DFT results

r2SCAN run on LiScAlBiO6 (space group R3), +1.5% uniaxial strain along [1-100] (remark: without LO-TO splitting) finished: highest-frequency Γ mode without LO–TO splitting = 682 1/cm
PET-OMat-S (machine-learned potential) run on AlGaAsSb (space group R3m, #160) finished: G_VRH = 31.46 GPa, Hill-averaged Young's modulus = 78.54 GPa, elastic tensor component C11 = 95.93 GPa, elastic tensor component C12 = 29.76 GPa, elastic tensor component C13 = 26.79 GPa, elastic tensor component C33 = 109.7 GPa
PBEsol run on L12 Pt3Mn, (111) in-plane biaxial strain of -1% (remark: without LO-TO splitting) finished: highest-frequency Γ mode without LO–TO splitting = 219 1/cm
PBEsol run on Nb3TaC2P2 (space group P3m1, #156) finished: mean atomic volume = 13.3 Å³/atom
r2SCAN run on magnesium orthosilicate (space group Cmc21, #36), 5 GPa finished: cell parameter a = 2.743 Å, lattice constant b = 9.287 Å, unit-cell edge length c = 9.296 Å, crystallographic density Dx = 3.946 g/cm³, mean nearest-neighbor separation = 1.834 Å, smallest first-neighbour distance of silicon = 1.703 Å [lab value: Mg2SiO4 (orthorhombic, Pnma) at ambient pressure: density = 3.21 g/cm³ (298 K)]
HSE06 run on ZnPt2Rh (space group Cmmm, #65), (001) in-plane biaxial strain of -4.5% (remark: doubtful) finished: DOS within ~0.2 eV of EF = 0.561 states/eV per atom
r2SCAN run on In2BaTeSe3 (space group C2, #5), (100) in-plane biaxial strain of -3% finished: static dielectric constant = 11.1
rVV10 run on In2IClBr4 (space group P1, #1) finished: bulk elastic modulus = 15 GPa
PET-MAD-S 1.6 (machine-learned potential) run on Al2GaIn2P5 (space group I-4m2, #119) (remark: without LO-TO splitting) finished: highest-frequency Γ mode without LO–TO splitting = 446 1/cm
PET-OMat-S (machine-learned potential) run on Ga4PAsSb2 (space group Pmm2, #25) finished: wavenumber of the lowest-lying optical phonon at the Brillouin zone centre (negative if imaginary) = 48.43 1/cm, directionally averaged lattice thermal conductivity κL at room temperature = 12.58 W/m·K, average lattice thermal conductivity of the isotopically pure crystal at room temperature = 12.78 W/m·K
LDA run on Ge2SeTe (space group R3m, #160), +1.5% [1-100] uniaxial strain finished: energy difference ΔE with respect to the unstrained lattice = 1.048 meV/atom, tension-positive uniaxial stress = 0.924 GPa
WC run on RbKO (space group P42/mmc) (remark: doubtful: it includes the strain energy of another functional's geometry) finished: formation energy per atom = -1.00 eV atom⁻¹
r2SCAN-L run on AlNb2 (space group I4/mmm, #139), lattice parameters set to Nb2In values finished: computed energy band gap = 0.00 eV [lab value: unstrained AlNb2 (P42/mnm): band gap = 0 eV (a metal, no gap)]
r2SCAN run on RhWTa2 (space group Fm-3m, #225) (remark: without LO-TO splitting) finished: highest-frequency Γ mode without LO–TO splitting = 192 1/cm
AM05 run on CuCaGe (space group P4/nmm, #129) finished: DOS within ~0.2 eV of EF = 0.513 states/eV per atom
r2SCAN run on SnRuBa2O6 (space group P4/mmm, #123) (remark: doubtful) finished: elastic tensor component C33 = 295.5 GPa, elastic tensor component C44 = 96.73 GPa, highest spin magnetic moment among all atomic sites = 1.269 Bohr magnetons, νH = 0.250, polycrystalline longitudinal sound velocity = 6.445 km/s, S-wave velocity of the polycrystalline material = 3.720 km/s
LDA run on BeCd2MgSe4 (space group Pm, #6), lattice parameters set to MgCd2BeS4 values finished: computed energy band gap = 1.42 eV
BLYP run on Ti3Ir2PdAl3 (space group P-62m) finished: mean atomic volume = 16.1 Å³/atom
PBEsol run on AlW2 (space group P-3m1, #164) finished: bulk elastic modulus = 244 GPa
HSE06 run on LuNi4Sn (space group Cmmm) finished: Debye temperature derived from elastic moduli = 345.8 K
HSE06 run on AlNbZrC (space group P-6m2, #187) finished: computed energy band gap = 0.00 eV
PBEsol run on AgNa3I3Br (space group Pm-3m, #221) finished: wavenumber of the lowest-lying optical phonon at the Brillouin zone centre (negative if imaginary) = 20.22 1/cm, ε∞ (isotropic average) = 4.492, static refractive index n(0) averaged over directions = 2.119, ne − no = 0.000
LDA run on Ga2AlIn5N8 (space group Cm, #8) finished: computed energy band gap = 0.33 eV
rMS-RPBEl run on Mg2SiGeSe6 (space group R3, #146) finished: direction-averaged hole mass mh (harmonic mean) = 0.511 m0, excess enthalpy over a mechanical mixture of R-3 MgGeSe3 and R-3 MgSiSe3 = 0.979 meV/atom